Simulation summary

1. hexagonal potassium nonachlorodimolybdate(III) (K3Mo2Cl9) [P6_3/mmc, #194], +3.6% biaxial strain in the (0001) plane: DFT-PBE volume 29.7 Å^3/atom; vs lab value: unstrained K3Mo2Cl9 (P63/m): volume = 25.91 Å³/atom (diffraction)
2. antiperovskite Y3TlC: DFT (LDA) volume 22.5 Å^3/atom
3. ScAlN2 [P4/mmm], at 3 GPa: DFT-PBEsol volume 9.8 Å^3/atom
4. cubic yttrium gallium carbide Y3GaC [Pm-3m, #221]: DFT-PBE volume 23.0 Å^3/atom
5. monoclinic strontium vanadium aluminum oxide Sr2VAl3O8 [P2_1, #4]: DFT-r2SCAN net magnetization 0.14 μB/atom
6. CdHgSSe [P3m1]: PET-OMat-S (machine-learned potential) G_VRH 14.87 GPa, isotropic Young's modulus in the Voigt–Reuss–Hill (VRH) scheme 40.34 GPa, C11 66.94 GPa, C12 39.58 GPa, C13 32.21 GPa, C33 79.62 GPa
7. hcp nickel, -2.4% biaxial strain in the (11-20) plane: DFT-PBEsol (remark: without LO-TO splitting) highest-frequency Γ mode without LO–TO splitting 332 cm⁻¹
8. orthorhombic Sn2GeSi [Pmm2, #25], -0.5% biaxial strain in the (001) plane: PET-OMat-S (machine-learned potential) strain energy E_s 0.358 meV atom⁻¹, average of the two in-plane principal stresses (tension taken as positive) -0.396 GPa